Computed values

Hg3CrO6 in P-1 by a photodiode's simulation (drift-diffusion, with HSE06's gap and AMSET on r²SCAN's bands) → photodiode f$_{3dB}$ 0.67 GHz, bandwidth × quantum efficiency 0.67 GHz, saturation photocurrent per unit area 43.7 A/cm², quantum efficiency η at λ = 355 nm 100 %
Hf$_2$CN in No. 166 by r²SCAN → ω$_p$,mid/ω$_p$,max (principal values) 1, integrated solar absorptance A$_{sol}$ of an optically flat surface 37 %, luminous transmittance in daylight (10 nm film) 71 %, localized surface plasmon resonance quality factor −ε$_1$/ε$_2$ at 633 nm 0.97, power reflection coefficient at 633 nm 55 %, absolute reflectance anisotropy between polarizations at 633 nm 9 points
Gd$_5$Ru$_2$O$_{12}$ in No. 12 by Boltzmann equation in r²SCAN (remark: without scattering by spins) → anisotropy factor κ$_{lat}$(max)/κ$_{lat}$(min) at T = 300 K from the BTE with the r2SCAN meta-GGA 1.42, worst-direction phonon thermal conductivity k$_{ph}$ at 300 K (Boltzmann transport, r2SCAN) 8.10 W m-1 K-1, average lattice thermal conductivity at 300 K (r2SCAN) 9.52 W m-1 K-1
Y$_2$Ga in No. 62 by r²SCAN+rVV10 → ΔH$_f$ -0.52 eV atom⁻¹
ordered Mg$_{0.75}$Cd$_{0.25}$S in No. 31, temperature: 300, grain: 20 by r²SCAN → c-axis phonon thermal conductivity κ$_{ph}$ at T = 300 K (Boltzmann transport equation, r²SCAN meta-GGA) 9.31 W m-1 K-1
NiRh$_3$ in No. 194, (0001) surface by r²SCAN → workfunction 5.02 eV
Sr$_2$Al$_6$O$_{11}$ in No. 58, (011) surface by r²SCAN (remark: may be polar) → E$_{surf}$ 1.84 J m⁻²
Sc$_2$Si$_2$O$_7$ in No. 14 by G0W0@r²SCAN → computed lowest direct energy gap at the G0W0 level including spin–orbit interaction 8.26 eV, computed G₀W₀+SOC gap difference E$_g$(direct) − E$_g$(fundamental) 0.21 eV
Sc$_6$Sb$_5$Te in No. 12 by r²SCAN+rVV10 → volume 25.1 A^3/atom
KHf$_3$Te$_6$ in No. 164 by r²SCAN → computed energy gap 0.00 eV
Gd$_3$Si$_2$O$_8$Br in No. 46 by r²SCAN → volume 14.2 A^3/atom
Th$_5$SbTe$_4$ in No. 123 by r²SCAN+rVV10 → density 10.47 g cm⁻³, decomposition energy (negative if stable) 13 meV per atom, cohesive energy per atom 5.68 eV atom⁻¹, N(E$_F$) 0.49 per eV per atom
Sr$_2$Rh$_7$P$_6$ in No. 113 by r²SCAN → density 7.08 g cm⁻³, decomposition energy (negative if stable) 7 meV per atom, cohesive energy per atom 5.13 eV atom⁻¹, N(E$_F$) 0.47 per eV per atom
BiScO4 in P2/c, (100) surface by r²SCAN → E$_{surf}$ 1.08 J m⁻²
langasite-type Sr$_3$Fe$_3$TaSi$_2$O$_{14}$ by r²SCAN+U, with HSE06's ε∞ → ε$_s$ 20.0
Y$_4$ZnTe$_3$ in No. 65 by r²SCAN+rVV10, from the optical spectrum → free-carrier plasma energy 2.48 eV
Sc$_2$AlB$_6$ in No. 55, (311) surface by r²SCAN → workfunction 4.08 eV
Zn$_2$In$_2$S$_5$ in No. 160 by optB86b-vdW → density 4.34 g cm⁻³, decomposition energy (negative if stable) 72 meV per atom
Sr$_2$Al$_2$O$_5$ in No. 61, gap: HSE06, wavelength: 589, thickness: 500 by r²SCAN with independent particles and HSE06's gap → polarization anisotropy of the absorption onset 0.16 eV, abs. coeff. (589 nm) 0.00 per μm, theoretical maximum solar cell efficiency for a film 500 nm thick 0.0 %, ion-clamped dielectric constant within the independent-particle approximation (IPA) 2.91, ν$_d$ 56.1
L12 Ni3Ge in Pm-3m by first-order quasi-harmonic phonons in HSE06 (with r²SCAN's k-mesh correction) → HSE06 volume at 300 K including vibrational effects 11.14 A^3/atom, proportion of the positive thermal expansion contribution cancelled by negative-Grüneisen phonons at 300 K in HSE06 0.00 %
Ag$_2$MgGeO$_4$ in No. 82 by HSE → computed lowest direct bandgap 2.18 eV
Mn5Ga3 in Cmmm, u: 6.0, j: 0.3, double counting: fixed, bands: r2scan, kelvin: 600, wavelength: 5000 by r²SCAN+DMFT at 600 K with U = 6 eV, J = 0.3 eV and a fixed double counting, paramagnetic, from the conductivity under 0.5 eV → DMFT plasma frequency from the optical conductivity below 0.5 eV 4.70 eV
chalcopyrite CdGeP$_2$ in No. 122 by r²SCAN → volume 22.5 A^3/atom [expt.: volume = 22.15 Å³/atom (diffraction)]
BeSnP2 in I-42d, temperature: 600, bands: hse06, carriers: holes, doping: 19 by r²SCAN's bands fitted to HSE06's (with spin-orbit coupling) → energy gap E$_g$ of the band structure used, at the HSE06+SOC level 1.58 eV
Nb$_2$VC$_3$ in No. 12 by r²SCAN → incompressibility 283 GPa
PrZn$_5$ in No. 191 by r²SCAN (remark: 4f moments left out) → net spin moment 0.00 μ_B/atom
Bi$_4$MgO$_9$ in No. 13 by r²SCAN → shear elastic modulus 37 GPa, elastic modulus 97 GPa
As$_2$Te$_2$Se in No. 166 by HSE → computed lowest direct bandgap 0.94 eV
ScHf$_2$NbCo$_8$ in No. 160 by GGA-PBEsol → shear elastic modulus 108 GPa, elastic modulus 277 GPa
monoclinic NaNiO$_2$ by r²SCANh → ΔH$_f$ -1.48 eV atom⁻¹
hexagonal CaAl$_2$O$_4$, (11$\bar{2}$2) surface by r²SCAN → E$_{surf}$ 1.56 J m⁻²
Cs3SCl in Pnma by Boltzmann equation in r²SCAN → average frequency-normalised phonon linewidth at 300 K (Boltzmann transport, r2SCAN) 9.06 %